Simulation summary

formula, space group, method, shear modulus [GPa], Young's modulus [GPa], measured
Mn₈H₅, No. 164, DFT-r2SCAN, 72, 165, -
Nb₄V₂Si₅, No. 72, DFT-r2SCAN, 130, 323, -
NdSiBO₅, No. 144, r2SCAN+rVV10, 83, 213, -
Ti₂NbPd, No. 225, r2SCAN+rVV10, 57, 152, -
Mn₂CoGa, No. 44, DFT-r2SCAN, 77, 190, -
LiGaSe₂, No. 122, DFT-r2SCAN, 20, 50, -
RbAgZrS₃, No. 11, r2SCAN+rVV10, 20, 51, -
Sc4AsTe3, P-3m1, r2SCAN+rVV10, 47, 117, -
YZr₄N₄, No. 12, DFT-r2SCAN, 119, 298, -
La₂Y₂O, No. 123, r2SCAN+rVV10, 39, 95, -
Co4Ta2O9, P-3c1, r2SCAN+U+rVV10, 61, 164, -
LiTiO2, I41/amd, r2SCAN+rVV10, 130, 314, -
Ag₂HgSiS₄, No. 31, r2SCAN+rVV10, 14, 40, -
ZrWO₄, No. 141, DFT-r2SCAN, 137, 354, -
InSnSb, No. 156, r2SCAN+rVV10, 24, 62, -
NaMgAu, No. 62, DFT-r2SCAN, 14, 38, -
PtSn4, Ccce, DFT-r2SCAN, 36, 92, -
Fe2Si, P-3m1, DFT-r2SCAN, 149, 370, -
CsSmMnSe3, Cmcm, DFT-r2SCAN, 15, 37, -
AcH₂, No. 225, DFT-r2SCAN, 33, 83, -
Hf₃P, No. 86, DFT-r2SCAN, 81, 205, -
BaMn₂Fe₄O₁₁, No. 194, r2SCAN+U, 105, 268, -
LuGaBr, No. 164, DFT-r2SCAN, 17, 42, -
CaZnF₄, No. 88, DFT-PBEsol, 20, 55, -
C40 TaSi₂, -, DFT-r2SCAN, 157, 373, "shear modulus 151 GPa (295 K, resonant ultrasound spectroscopy), Young's modulus 357 GPa"
Zr₂TaC₂, No. 15, DFT-r2SCAN, 130, 318, -
Heusler ScCu₂In, -, DFT-PBEsol, 52, 134, -
Ca2Ge3O8, C2/m, DFT-r2SCAN, 64, 168, -
Ti₃InH, No. 221, DFT-r2SCAN, 56, 143, -
La₃SiSb, No. 65, r2SCAN+rVV10, 31, 79, -
LaPdSiH, No. 187, DFT-r2SCAN, 48, 125, -
Pt₂GaSb, No. 31, r2SCAN+rVV10, 53, 142, -